Simulation summary

| compound | symmetry | functional | remark | result | experiment |
|---|---|---|---|---|---|
| orthorhombic FeGaO2(OH)2 | Fdd2 | r2SCAN+U | - | largest site-resolved magnetic moment 3.95 μ_B; magnetisation μ_0M 0.00 T; energy by which FM order is favored over the best competing order -122 meV per magnetic atom | - |
| Fe3NiRhIr3 | R3m | r2SCAN meta-GGA | - | largest site-resolved magnetic moment 3.39 μ_B; magnetisation μ_0M 0.26 T; unsigned degree of spin polarisation at E_F 61 %; energy by which FM order is favored over the best competing order -67.7 meV per magnetic atom | - |
| trigonal MnCoSb2 | P-3m1 | r2SCAN meta-GGA | - | largest site-resolved magnetic moment 3.80 μ_B; magnetisation μ_0M 0.67 T; unsigned degree of spin polarisation at E_F 41 %; energy by which FM order is favored over the best competing order 51 meV per magnetic atom | - |
| CrVTeBr3 | Pm | r2SCAN+U+rVV10 | the magnetic order is undecided | largest site-resolved magnetic moment 3.25 μ_B; magnetisation μ_0M 0.44 T; energy by which FM order is favored over the best competing order 0.9 meV per magnetic atom | - |
| GdPd7Be | F-43m | r2SCAN meta-GGA | the magnetic order is undecided | largest site-resolved magnetic moment 7.01 μ_B; magnetisation μ_0M 0.59 T; unsigned degree of spin polarisation at E_F 11 %; energy by which FM order is favored over the best competing order 1 meV per magnetic atom | - |
| monoclinic Co4NiPt | C2/m | r2SCAN meta-GGA | - | largest site-resolved magnetic moment 2.04 μ_B; magnetisation μ_0M 1.45 T; unsigned degree of spin polarisation at E_F 73 %; energy by which FM order is favored over the best competing order 114 meV per magnetic atom | - |
| monoclinic Gd4N2S3 | C2/m | r2SCAN meta-GGA | - | largest site-resolved magnetic moment 6.84 μ_B; magnetisation μ_0M 0.00 T; energy by which FM order is favored over the best competing order -4 meV per magnetic atom | - |
| LiNbO3-type LiReO3 | - | r2SCAN+rVV10 | - | largest site-resolved magnetic moment 0.63 μ_B; magnetisation μ_0M 0.00 T; unsigned degree of spin polarisation at E_F 0.0 %; energy by which FM order is favored over the best competing order -38 meV per magnetic atom | - |
| orthorhombic LiVF3 | Pnc2 | r2SCAN+rVV10 | - | largest site-resolved magnetic moment 2.16 μ_B; magnetisation μ_0M 0.00 T; energy by which FM order is favored over the best competing order -98 meV per magnetic atom | - |
| hexagonal YFe2 | P63/mmc | r2SCAN meta-GGA | - | largest site-resolved magnetic moment 2.66 μ_B; magnetisation μ_0M 0.89 T; unsigned degree of spin polarisation at E_F 66 %; energy by which FM order is favored over the best competing order 10.6 meV per magnetic atom | YFe2 (Fd-3m): saturation moment per atom = 0.9333 μB; YFe2 (cubic, Fd-3m): ordered moment = 1.77 μB (for Fe, from net magnetization and neutron Y moment) |
| MnF3 | Fm-3m | r2SCAN+U | - | largest site-resolved magnetic moment 3.83 μ_B; magnetisation μ_0M 0.82 T; energy by which FM order is favored over the best competing order 91 meV per magnetic atom | MnF3 (monoclinic, C2/c): ordered moment = 4 μB (for Mn, 4.2 K) |
| cubic Co7Pt | Fm-3m | r2SCAN meta-GGA | - | largest site-resolved magnetic moment 2.04 μ_B; magnetisation μ_0M 1.74 T; unsigned degree of spin polarisation at E_F 68 %; energy by which FM order is favored over the best competing order 128.4 meV per magnetic atom | - |
| tetragonal RbVF4 | P4/mbm | r2SCAN+U | the magnetic order is undecided | largest site-resolved magnetic moment 1.52 μ_B; magnetisation μ_0M 0.25 T; energy by which FM order is favored over the best competing order 0.0 meV per magnetic atom | - |
| Cs2RbCrF6 | Fm-3m | r2SCAN meta-GGA | - | largest site-resolved magnetic moment 2.40 μ_B; magnetisation μ_0M 0.18 T; energy by which FM order is favored over the best competing order 0.0 meV per magnetic atom | - |
| NaMn3O6 | Cmmm | r2SCAN meta-GGA | - | largest site-resolved magnetic moment 2.99 μ_B; magnetisation μ_0M 0.00 T; energy by which FM order is favored over the best competing order -3 meV per magnetic atom | - |
| orthorhombic RbAgUSe3 | Cmcm | r2SCAN+rVV10 | - | largest site-resolved magnetic moment 2.00 μ_B; magnetisation μ_0M 0.00 T; energy by which FM order is favored over the best competing order -5 meV per magnetic atom | - |
| rhombohedral Na2Mn5Sb4 | R-3m | r2SCAN meta-GGA | the magnetic order is undecided | largest site-resolved magnetic moment 4.50 μ_B; magnetisation μ_0M 0.21 T; energy by which FM order is favored over the best competing order -219 meV per magnetic atom | - |
| hexagonal Sc2Ti2Mn3Fe5 | P-6m2 | r2SCAN meta-GGA | - | largest site-resolved magnetic moment 2.95 μ_B; magnetisation μ_0M 0.69 T; unsigned degree of spin polarisation at E_F 9 % | - |
| orthorhombic Ag2MgFe2S5 | Cmc21 | r2SCAN meta-GGA | - | largest site-resolved magnetic moment 3.41 μ_B; magnetisation μ_0M 0.00 T; energy by which FM order is favored over the best competing order -477 meV per magnetic atom | - |
| cubic VCo2Zn | Fm-3m | DFT (PBE) | - | largest site-resolved magnetic moment 0.83 μ_B; magnetisation μ_0M 0.00 T; unsigned degree of spin polarisation at E_F 0.0 %; energy by which FM order is favored over the best competing order -13 meV per magnetic atom | - |
| monoclinic Cu5O6 | C2/m | r2SCAN+rVV10 | the magnetic order is undecided | largest site-resolved magnetic moment 0.56 μ_B; magnetisation μ_0M 0.00 T; unsigned degree of spin polarisation at E_F 0.0 %; energy by which FM order is favored over the best competing order -11 meV per magnetic atom | - |
| orthorhombic Li5Ti3O8 | F222 | r2SCAN+U | - | largest site-resolved magnetic moment 0.33 μ_B; magnetisation μ_0M 0.00 T; energy by which FM order is favored over the best competing order -4 meV per magnetic atom | - |
| tetragonal Rb2MnSe4 | I-42d | r2SCAN meta-GGA | - | largest site-resolved magnetic moment 4.19 μ_B; magnetisation μ_0M 0.00 T; energy by which FM order is favored over the best competing order -39 meV per magnetic atom | - |
| cubic MnFeCoSi | F-43m | r2SCAN+rVV10 | - | largest site-resolved magnetic moment 2.80 μ_B; magnetisation μ_0M 1.09 T; unsigned degree of spin polarisation at E_F 99 %; energy by which FM order is favored over the best competing order 65 meV per magnetic atom | ordered moment = 2.22 μB (polycrystal, for Mn, 295 K, XMCD sum rules), saturation moment per atom = 1.012 μB (5 K, SQUID magnetometry) |